- MgMoO (space group P4/nmm, #129): DFT (r2SCAN) mass per unit volume 6.49 g/cc, energy relative to competing phases 64 meV per atom, cohesive energy Ec 5.31 eV/atom, total DOS at the Fermi energy 0.23 per eV per atom
- Ti5Fe3Rh5Sn5 (space group I-4m2, #119): DFT (LDA) mass per unit volume 9.01 g/cc, energy relative to competing phases 42 meV per atom, total DOS at the Fermi energy 0.59 per eV per atom
- Zr3O (space group Imma), (211) surface: DFT (r2SCAN) E_surf 1.91 J m-2
- V3Mn2C2 (space group I4/mmm, #139): DFT (r2SCAN) compression modulus 171 GPa
- PbFe6O10 (space group F23, #196): r2SCAN+U magnetization M 0.00 μB per atom
- CuInO (space group Pc, #7): DFT (r2SCAN) volume per atom 13.7 Å^3/atom
- K2CaCdSb2 (space group Pmc21, #26): G0W0 from r2SCAN (with r2SCAN's spin-orbit coupling added) calculated minimum direct band gap (G0W0+SOC) 1.10 eV, calculated offset of the smallest direct gap above the band gap in G0W0 with SOC 0.00 eV
- NiHfTe4 (space group P63/mmc): r2SCAN+rVV10 magnetization M 0.00 μB per atom
- BaSe (space group Cmcm, #63): hybrid DFT (HSE06) calculated electronic band gap 2.58 eV; vs measured: BaSe (phase not stated): band gap = 3.42 eV (2 K, indirect, X-Γ)
- AlRuO4 (space group P21/c): DFT (r2SCAN) magnetization M 0.00 μB per atom
- Na4RuO4 (space group I4/m, #87): DFT (r2SCAN) maximum atomic magnetic moment μ_max 1.81 μB, saturation magnetization 0.38 T
- NiVTeS3 (space group P2/m, #10): r2SCAN+rVV10 (remark: the magnetic order is undecided) maximum atomic magnetic moment μ_max 0.71 μB, saturation magnetization 0.03 T, absolute value of the spin polarization at EF 53 %, energy advantage of parallel spin alignment over the best alternative arrangement -1 meV per magnetic atom
- CoMn2S3 (space group I-42d): r2SCAN+U+rVV10 calculated electronic band gap 1.98 eV
- Nb13V2O15 (space group P4/mmm), double counting: following, bands: r2scan, kelvin: 600: r2SCAN+DMFT at 600 K relative DMFT spectral weight of the magnetic ions at the poorer gap edge (taken as 0 for no gap or a gap set by a wide band) 0.00 %
- Y2Mn2Te5 (space group C2/m, #12): r2SCAN+rVV10 formation energy per atom -1.14 eV/atom
- BAsO3 (space group R3, #146): hybrid DFT (HSE06) calculated electronic band gap 5.43 eV
- LaSc3InN5 (space group P3): DFT (r2SCAN) formation energy per atom -1.54 eV/atom
- BiFe2SbO6 (space group Cmc21, #36): r2SCAN+U compression modulus 56 GPa
- CaV2O6 (space group C2/m, #12): hybrid DFT (HSE06) (remark: relaxed again to an a axis 9% longer than its try's) K_HSE06 39 GPa, HSE06 shear modulus G 27 GPa, E (HSE06) 66 GPa; vs measured: bulk modulus = 49.1 GPa (powder, high-pressure synchrotron X-ray diffraction)
- Co3Ag3Sb4 (space group Pm, #6): r2SCAN+rVV10 formation energy per atom 0.01 eV/atom
- CaRu2O5 (space group Pnma, #62): hybrid DFT (HSE06) magnetization M 0.00 μB per atom
- Lu2RuO5 (space group C2/c, #15): DFT (r2SCAN) maximum atomic magnetic moment μ_max 1.15 μB, saturation magnetization 0.00 T, energy advantage of parallel spin alignment over the best alternative arrangement -10 meV per magnetic atom
- Y2NiF8 (space group C2/m): r2SCAN+U (remark: the magnetic order is undecided) maximum atomic magnetic moment μ_max 1.74 μB, saturation magnetization 0.00 T, energy advantage of parallel spin alignment over the best alternative arrangement 0.0 meV per magnetic atom
- Na3CoO(CO3)2 (space group P-1, #2): hybrid DFT (HSE06) formation energy per atom -1.49 eV/atom
- Ge2NbO6 (space group P21/c, #14): DFT (r2SCAN) formation energy per atom -2.06 eV/atom
- MgRu2Se5 (space group Pca21, #29): r2SCAN+rVV10 formation energy per atom -0.68 eV/atom
- AlCrO2 (space group R-3m): DFT (r2SCAN) rigidity modulus 100 GPa, Young modulus 253 GPa
- ErFe3B2 (space group P6/mmm, #191): DFT (r2SCAN) mass per unit volume 8.56 g/cc, energy relative to competing phases 91 meV per atom, total DOS at the Fermi energy 0.43 per eV per atom
- CuHf6O13 (space group P-1): DFT (r2SCAN) formation energy per atom -3.46 eV/atom
- Ag2MgSiS4 (space group I-42m, #121): hybrid DFT (HSE06) calculated lowest direct bandgap 2.72 eV
- Co2MnO5(OH) (space group Cm): DFT (r2SCAN) (remark: the magnetic order is undecided) maximum atomic magnetic moment μ_max 2.46 μB, saturation magnetization 0.28 T, energy advantage of parallel spin alignment over the best alternative arrangement 1 meV per magnetic atom
- Co3Ru (space group P63/mmc, #194): DFT (r2SCAN) mass per unit volume 9.92 g/cc, energy relative to competing phases 173 meV per atom, cohesive energy Ec 4.95 eV/atom, total DOS at the Fermi energy 1.08 per eV per atom